{"formula": "CdCl2-type NiI2", "sg": "R-3m", "experiment": "formation enthalpy = -90 kJ/mol (trigonal, 298 K)", "xc": "vdW-DF3-opt2", "E_form [eV per atom]": -0.12}
{"formula": "B11 TiAg", "experiment": "a = 2.903 Å", "xc": "OFR2", "lattice constant a [Å]": 2.887, "length of lattice vector c [Å]": 8.048}